Calculated properties

At the HSE03 level, a two-dimensional (2D) nanosheet of MoS$_2$ (2L, parallel orientation, S eclipsing S) shows a computed band-gap energy of 2.00 eV.
According to r²SCAN, triclinic Hf$_2$SnSiO$_8$ (No. 2) ((1,1) superlattice) has a computed band-gap energy of 3.42 eV.
According to AM05, ZrTiSi2 (Pmn21) has a computed band-gap energy of 0.00 eV.
According to HSE06@PBE, orthorhombic Ca$_2$Mg$_2$As$_2$IBr (No. 25) ((2,2) superlattice) has a computed band-gap energy of 1.70 eV.
According to HSEsol, cubic Cs$_2$TlInCl$_6$ (No. 225) ((1,1) superlattice) has a computed band-gap energy of 3.34 eV.
At the AM05 level, monoclinic Ag$_2$CuAuPd$_2$Sn$_2$ (No. 6) ((2,2) superlattice) shows a computed band-gap energy of 0.00 eV.
When HfTiO4 (orthorhombic, Pbcn) is measured, the optical gap is 3.42 eV (film, annealed, indirect allowed transition, XPS Hf:Ti 0.38:0.62, optical absorption). According to GGA-PBE, tetragonal HfTiO$_4$ (No. 115) has a computed band-gap energy of 2.37 eV.
According to HSE, trigonal Hf$_2$S$_2$TeSe (No. 156) ((1,1) superlattice) has a computed band-gap energy of 0.00 eV.
At the LDA level, trigonal HfSeS (No. 156) ((1,1) superlattice) shows a computed band-gap energy of 0.31 eV.
At the HSE level, a sheet of BP (two layers, turned 180°, B over a hollow) shows a computed band-gap energy of 0.88 eV.
According to PBE0@PBE, trigonal GaAlN$_2$ (No. 156) has a computed band-gap energy of 5.06 eV.
According to TPSS, orthorhombic ZrSnSi$_4$C$_2$Ge$_4$ (No. 25) ((1,1) superlattice) has a computed band-gap energy of 0.00 eV.
Experimentally, SnSe (Pnma) has a band gap of 0.8 eV (orthorhombic layered (GeS type), single crystal, 300 K, optical reflectance). According to B3PW91, alpha-SnSe (No. 62) has a computed band-gap energy of 1.54 eV.
At the GGA-PBE level, orthorhombic Y$_2$TlInO$_2$Se$_2$ (No. 25) ((2,2) superlattice) shows a computed band-gap energy of 0.28 eV.
According to r²SCAN, TiZrN2 (C2/m) has a computed band-gap energy of 0.00 eV.
At the LDA level, a two-dimensional (2D) nanosheet of ScBiSe$_2$Te (bilayer, twist angle 180°, Te above subsurface Se) (remark: doubtful: the gap is so narrow that the bands may be crossed or inverted) shows a computed band-gap energy of 0.09 eV.
Experiment gives Sc2O3 (Ia-3) a band gap of 6.0 eV (approximate). According to r²SCAN, A-type Sc$_2$O$_3$ has a computed band-gap energy of 3.98 eV.
At the PBE+D3(BJ) level, a two-dimensional (2D) nanosheet of Pt$_2$STe (bilayer, 0° twist, S atop Pt) shows a computed band-gap energy of 0.00 eV.
At the GGA-PBE level, a two-dimensional (2D) nanosheet of HfSTe (remark: doubtful: the gap is so narrow that the bands may be crossed or inverted) shows a computed band-gap energy of 0.07 eV.
Measurements on Mo0.5W0.5Se2 (monolayer, P63/mmc) find an optical gap of 1.65 eV (monolayer, 12 K, photoluminescence). At the GW (G0W0 from PBE) level, hexagonal WMoSe$_4$ (No. 187) (remark: doubtful) shows a computed band-gap energy of 1.26 eV.
At the GW (G0W0 from PBE) level, calcite-type AlBO$_3$ (No. 167) shows a computed band-gap energy of 8.54 eV.
At the WC level, tetragonal Al$_4$SbAsBi$_2$ (No. 115) ((2,2) superlattice) shows a computed band-gap energy of 0.34 eV.
In experiments on WSeS (P3m1), the optical gap is 1.84 eV (film, 1 layer, photoluminescence band centre). At the revPBE level, hexagonal WSeS (No. 187) ((4,4) superlattice) shows a computed band-gap energy of 0.60 eV.
At the PBE+D2 level, trigonal ZnMnS$_2$ (No. 156) shows a computed band-gap energy of 0.28 eV.